DFT results

r2SCAN gives Sc substituting for Ta (ScTa) (next to 7 Mo and 1 W) in Mo5 Ta6 W1 [Immm] (8.33% Sc-doped) a density of states within about 0.4 eV of the Fermi level of 0.865 states/eV per atom. r2SCAN+rVV10 gives a (001)-oriented surface of orthorhombic BiMnO3 (10.8-Å-thick slab) a net magnetic moment of 0.80 μB per atom. WC gives Er1 Ge1 Ti1 [P4/nmm] a density of states within about 0.2 eV of the Fermi level of 6.140 states/eV per atom, a spin polarisation near the Fermi level of -85.22 % and a largest spin moment on one atom of 2.507 μB. Experimentally, it has an ordered moment of 8.6 μB (for Er, 2 K, neutron powder diffraction). EAM (force field) predicts that Mo2 Ta1 Ti1 [P4mm] has an elastic constant C44 of 100.2 GPa, a Poisson's ratio (Hill average) of 0.313, a longitudinal speed of sound in a polycrystal of 5.437 km/s, a transverse speed of sound in a polycrystal of 2.839 km/s and an elastic Debye temperature of 371.2 K. PBEsol gives a neutral P vacancy (VP) (site 7 of 7) in ordered Ga0.125Al0.875P0.875As0.125 [Cm] (32-atom supercell) a theoretical widest gap near the Fermi level of 0.294 eV and a theoretical gap between filled and empty levels of 0.000 eV. PBEsol+SOC predicts that Ir substituting for Si (IrSi) (site 1 of 3) in beta′-Mg9Si5 (sublattice concentration 1/10) (remark: doubtful: it includes the strain energy of another functional's geometry) has a substitution energy of 0.34 eV. AM05+U predicts that CoPO4 [Pnma] (remark: not the ground state) has a largest spin moment on one atom of 3.219 μB. In experiments on it, the ordered moment is 3.1 μB (for Co, neutron powder diffraction). PBEsol gives P substituting for O (site 1 of 4) in SrGa4O7 [C2/c] (1 in 14) (remark: doubtful) a net spin moment of the cell of 0.499 μB and a largest spin moment on one atom of 0.150 μB. r2SCAN+D3(BJ) predicts that a neutral P vacancy (VP) (site 5 of 8) in ordered Ga0.625Al0.375P [Cm] (32-atom supercell) (remark: doubtful) has a net spin moment of the cell of 0.111 μB and a largest spin moment on one atom of 0.022 μB. r2SCAN predicts that a (001)-oriented slab of Ag1 Ir1 Mo1 W1 (~10 Å thick, indexed on the ordered crystal's axes) has a work function of 4.21 eV. PBEsol predicts that the (010) surface of Ca2PbSnO6 [P21/c] (8.7 Å film) has a theoretical smallest direct gap of 0.946 eV. r2SCAN predicts that Y2Au4ZnGa3 [C222] has a density of states within about 0.4 eV of the Fermi level of 0.434 states/eV per atom. HSE06 predicts that ordered InSn0.5Ge0.5Te2 [P2/m] has a density of states within about 0.4 eV of the Fermi level of 0.348 states/eV per atom. r2SCAN gives MgCu2SiSTe3 [Cm] a lattice constant a of 8.414 Å, a lattice constant b of 8.423 Å and a lattice constant c of 7.003 Å. r2SCAN gives N substituting for C (NC) (3-fold site) in ZnC4H4O4 [C2] (sublattice concentration 1/16) a net spin moment of the cell of 1 μB and a largest spin moment on one atom of 0.340 μB. r2SCAN gives Te substituting for P (TeP) in rock-salt ScP [Fm-3m] (sublattice concentration 1/27) a density of states within about 0.4 eV of the Fermi level of 0.119 states/eV per atom. MACE-MPA-0 (machine-learned potential) gives Hg substituting for Ga (HgGa) in Ga1 Ge1 Mn1 [P4/nmm] (sublattice concentration 1/8) a substitution energy of 1.33 eV. HSE06 gives Mo4 Si5 Ti2 [C2/c] a density of states within about 0.4 eV of the Fermi level of 0.418 states/eV per atom. rVV10 gives a 2D sheet of Al1 B7 N4 P4 [Cm] (2 layers thick) (remark: doubtful) a cleavage energy of 0.52 J/m². HISS predicts that Bi2 La6 Zn1 [P-62m] has a theoretical band gap of 0.00 eV. LDA gives Hf1 Pt1 S4 [C2/m] a mean electron effective mass of 0.51 electron masses. PET-OMAD-S+D3(BJ) (machine-learned potential) predicts that a (100)-oriented surface of As1 Sb1 Sr3 [Pmmn] (7.1-Å-thick slab) has a surface energy of 0.97 J/m². HISS gives a (10-10)-oriented surface of Ga1 Ni1 Ta1 [P-62m] (21.7-Å-thick slab) a theoretical band gap of 0.00 eV. HSE06 gives a (100)-oriented surface of S1 Sc1 Se1 [P-1] (3.7-Å-thick slab) an ionization potential of 5.71 eV.